First-principles data

We ran r2SCAN on La3Cr2N6 in I4/mmm (spins ferromagnetic) and found that its lattice constant a is 3.856 Å, its lattice constant c is 20.04 Å, its density is 6.741 g/cm³ and its mean distance to the nearest neighbour is 2.075 Å. Experimentally, La3Cr2N6 (I4/mmm) has a = 3.853, c = 20.508 Å.

When rhombohedral Ti3VCrN5 in R3m is calculated with PBEsol, the lattice constant a is 2.954 Å, the lattice constant c is 35.45 Å, the density is 5.887 g/cm³ and the mean distance to the nearest neighbour is 2.065 Å.

When tetragonal ordered Hf0.75Zr0.25O2 in P-4m2 (-2% biaxial strain in the (001) plane) is calculated with r2SCAN, the lattice constant a is 3.500 Å, the lattice constant c is 10.47 Å, the density is 9.767 g/cm³, the mean distance to the nearest neighbour is 2.037 Å, the shortest distance from Zr to its first shell of neighbours is 2.047 Å and the longest distance from Zr to its first shell of neighbours is 2.047 Å.

When tetragonal HfPdCu in I4mm is calculated with r2SCAN, the lattice constant a is 3.379 Å, the lattice constant c is 8.359 Å, the density is 12.13 g/cm³, the mean distance to the nearest neighbour is 2.763 Å, the shortest distance from Hf to its first shell of neighbours is 2.767 Å and the longest distance from Hf to its first shell of neighbours is 2.784 Å.

When MnP-type IrSi (+1.5% biaxial strain in the (001) plane) is calculated with r2SCAN, the lattice constant a is 5.628 Å, the lattice constant b is 3.318 Å, the lattice constant c is 6.186 Å, the density is 12.67 g/cm³, the mean distance to the nearest neighbour is 2.410 Å and the shortest distance from Ir to its first shell of neighbours is 2.410 Å. Experiment gives IrSi (Pnma) a = 5.558, b = 3.211, c = 6.273 Å (diffraction, on the paper's own axes). Experiment gives unstrained IrSi (Pnma) a density of 13.1 g/cm³.

We ran HSE06 on KRb3Li4Te4 in I4mm and found that its lattice constant a is 6.953 Å, its lattice constant c is 15.82 Å, its density is 3.619 g/cm³, its mean distance to the nearest neighbour is 3.115 Å, its shortest distance from Rb to its first shell of neighbours is 3.626 Å and its longest distance from Rb to its first shell of neighbours is 3.780 Å.

When orthorhombic Co6GaAl5 in Cmmm (+0.5% biaxial strain in the (001) plane) is calculated with r2SCAN, the lattice constant a is 4.018 Å, the lattice constant b is 12.05 Å, the lattice constant c is 5.631 Å, the density is 6.800 g/cm³, the mean distance to the nearest neighbour is 2.448 Å and the shortest distance from Co to its first shell of neighbours is 2.443 Å.

We ran r2SCAN+D3(BJ) on monoclinic C8H12 in C2/c (at 2 GPa) and found that its lattice constant a is 13.93 Å, its lattice constant b is 5.680 Å, its lattice constant c is 8.254 Å, its density is 1.272 g/cm³, its mean distance to the nearest neighbour is 1.124 Å and its shortest distance from C to its first shell of neighbours is 1.079 Å. In the lab, C8H12 (C2/c) shows b = 6.072 Å (103 K, diffraction, on the paper's own axes).

When cubic MnRh7 in Fm-3m is calculated with PBEsol, the lattice constant a is 7.533 Å, the density is 12.04 g/cm³ and the mean distance to the nearest neighbour is 2.663 Å.

We ran PBEsol on Ru2CuAl in P4/mmm and found that its lattice constant a is 4.143 Å, its lattice constant c is 2.975 Å, its density is 9.516 g/cm³ and its mean distance to the nearest neighbour is 2.550 Å.

When C18H4I4N4S4 in P-1 (at 2 GPa) is calculated with r2SCAN+rVV10, the lattice constant a is 6.449 Å, the lattice constant b is 7.635 Å, the lattice constant c is 10.37 Å, the density is 3.162 g/cm³, the mean distance to the nearest neighbour is 1.412 Å and the shortest distance from N to its first shell of neighbours is 1.301 Å.

We ran PBEsol on monoclinic HgGeSe in C2/m and found that its lattice constant a is 20.07 Å, its lattice constant b is 3.853 Å, its lattice constant c is 4.015 Å, its density is 7.537 g/cm³, its mean distance to the nearest neighbour is 2.713 Å and its β of the conventional cell is 90.01 °.

We ran r2SCAN on monoclinic Ba2PbZr3O9 in C2 (+1.2% biaxial strain in the (100) plane) and found that its lattice constant a is 10.18 Å, its lattice constant b is 6.038 Å, its lattice constant c is 7.351 Å, its density is 6.609 g/cm³, its mean distance to the nearest neighbour is 2.199 Å and its shortest distance from Zr to its first shell of neighbours is 2.051 Å.

We ran r2SCAN on orthorhombic ordered Ba0.5Ca0.5ZnSn in Imm2 (at 1 GPa) and found that its lattice constant a is 4.605 Å, its lattice constant b is 18.37 Å, its lattice constant c is 7.956 Å, its density is 5.384 g/cm³, its mean distance to the nearest neighbour is 2.911 Å and its shortest distance from Ba to its first shell of neighbours is 3.501 Å.

We ran r2SCAN on tetragonal V5Ga4 in I4/mmm (+0.75% biaxial strain in the (001) plane) and found that its lattice constant a is 8.651 Å, its lattice constant c is 3.383 Å, its density is 6.999 g/cm³, its mean distance to the nearest neighbour is 2.581 Å, its shortest distance from V to its first shell of neighbours is 2.553 Å and its longest distance from V to its first shell of neighbours is 2.973 Å.

We ran HSE06+D3 on monoclinic C4H4FN3O in P21/c (at 6 GPa) and found that its lattice constant a is 3.379 Å, its lattice constant b is 9.175 Å, its lattice constant c is 13.23 Å, its density is 2.150 g/cm³, its mean distance to the nearest neighbour is 1.163 Å and its shortest distance from C to its first shell of neighbours is 1.075 Å. In experiments on C4H4FN3O (P21/c), a = 4.063 Å (single crystal, 150 K, single-crystal X-ray diffraction, on the paper's own axes).